[PBEsol] VMo intermetallic (P4/mmm, No. 123), periodic 3/3 multilayer: cell volume per atom = 14 Å3/atom
[r2SCAN] ScF3 (Pm-3m): cell volume per atom = 16 Å3/atom [lab value: volume 16.15 Å³/atom (300 K, diffraction)]